{"compound": "GdPd₃", "space_group": "Pm3̄m, #221", "method": "r²SCAN", "μ_spin(Gd) [Bohr magnetons]": 7.03}
{"compound": "HfRh3", "space_group": "Pm-3m", "method": "OFR2", "volume per atom [Å³/atom]": 14.8, "measured": "volume 14.96 Å³/atom (diffraction)"}
{"compound": "Li2EuGeS4", "space_group": "I-42m", "method": "r²SCAN+rVV10", "cohesive energy per atom [eV/atom]": 4.18}
{"compound": "Sr₂CuO₂Br₂", "space_group": "I4/mmm, #139", "system": "at the r2SCAN+U+rVV10 geometry", "method": "r²SCAN+U+rVV10 with independent particles and HSE06's gap, at 589 nm", "refractive index (RI)": 2.06, "birefringence": 0.204}
{"compound": "TiOCl", "space_group": "Pmmn, #59", "method": "optB86b-vdW", "C33 [GPa]": 29.9, "C44 [GPa]": 16.3, "C66 [GPa]": 44.6}
{"compound": "CsLiSO4", "space_group": "Pnma", "method": "HSE06+D3", "volume per atom [Å³/atom]": 15.6, "measured": "volume 16.19 Å³/atom (diffraction)"}
{"compound": "Cu₂ZnSiS₄", "space_group": "Pmn2₁, #31", "method": "optB86b-vdW", "heat of formation [eV/atom]": -0.59}
{"compound": "hexagonal LuMnO₃", "space_group": "P6₃cm, #185", "method": "r²SCAN+U", "μ_spin(Mn) [Bohr magnetons]": 3.27, "measured": "ordered moment 3.3 μB (for Mn, 10 K, neutron powder diffraction)"}
{"compound": "inverse spinel CuFe₂O₄", "space_group": "Imma, #74", "method": "LDA", "volume per atom [Å³/atom]": 9.3}
{"compound": "cubic double perovskite Ba₂MgWO₆", "method": "vdW-DF3-opt2", "cell length a [angstrom]": 8.104, "measured": "a = 8.108 Å (diffraction)"}
{"compound": "Y3Sc2Al3O12", "space_group": "Ia-3d", "system": "on the r2SCAN structure", "method": "CAM-B3LYP", "calculated VBM–CBM gap [eV]": 9.41, "measured": "band gap 6.0 eV (garnet, 298 K)"}
{"compound": "uvarovite garnet Ca₃Cr₂Si₃O₁₂", "method": "rVV10", "remark": "in its own antiferromagnetic order", "magnetic moment per atom [μB per atom]": 0.00}
{"compound": "CaMg₂Bi₂", "space_group": "P3̄m1, #164", "method": "r²SCAN", "cohesive energy per atom [eV/atom]": 2.72}
{"compound": "cubic BAs", "space_group": "F4̄3m, #216", "method": "PBE", "cell length a [angstrom]": 4.806, "measured": "a = 4.777 Å"}
{"compound": "Ce₇Ni₃", "space_group": "P6₃mc, #186", "method": "vdW-DF3-opt2", "cell length a [angstrom]": 9.423, "unit-cell edge length c [angstrom]": 5.919}
{"compound": "monoclinic MoO₂", "method": "B3LYP", "volume per atom [Å³/atom]": 11.2, "measured": "volume 10.96 Å³/atom (diffraction)"}
{"compound": "ferrite (Fe)", "method": "LDA", "cell length a [angstrom]": 2.752, "measured": "a = 2.87 Å (α)"}
{"compound": "ZrI3", "space_group": "Pmmn", "method": "HSE06", "calculated smallest direct band-gap energy Eg,dir [eV]": 1.17}
{"compound": "C14 Laves phase TiCr₂", "method": "BEEF-vdW", "heat of formation [eV/atom]": -0.06}
{"compound": "CdIn2S4", "space_group": "Fd-3m", "method": "AM05", "volume per atom [Å³/atom]": 22.9, "measured": "volume 22.48 Å³/atom (diffraction)"}
{"compound": "hexagonal LaBr₃", "system": "r2SCAN+rVV10 optimized structure", "method": "r²SCAN with spin-orbit coupling", "calculated VBM–CBM gap [eV]": 3.39, "measured": "optical gap 5.4 eV (10 K, synchrotron luminescence excitation spectra)"}
{"compound": "layered perovskite Sr2RuO4", "space_group": "I4/mmm", "method": "PBE", "cell length a [angstrom]": 3.878, "unit-cell edge length c [angstrom]": 12.890, "measured": "a = 3.864, c = 12.73 Å (100 K, synchrotron powder XRD)"}
{"compound": "delta-Y2S3", "space_group": "P21/m", "method": "HSE06", "calculated smallest direct band-gap energy Eg,dir [eV]": 2.38, "measured": "band gap 2.58 eV (monoclinic)"}
{"compound": "monoclinic CePO₄", "method": "PBE+D3", "volume per atom [Å³/atom]": 12.6, "measured": "volume 12.45 Å³/atom (diffraction)"}